First-principles data

crystal	symmetry	functional	remark	E<sub>form</sub> [eV/atom]	measured
matlockite-type BaFBr	P4/nmm	DFT-PBEsol	-	-3.2	-
monoclinic InSc<sub>3</sub>O<sub>6</sub>	No. 6	rSCAN	doubtful: it includes the strain energy of another functional's geometry	-3.2	-
orthorhombic magnesium metaniobate	No. 65	SevenNet-0 (machine-learned potential)	-	-2.6	MgNb2O6 (Pbcn): formation enthalpy = -2576 kJ/mol, or -2.966 eV/atom (powder, DSC heat of reaction of MgO with Nb2O5)
monoclinic Sc<sub>2</sub>YGa<sub>3</sub>N<sub>6</sub>	No. 6	DFT-PBEsol	-	-1.0	-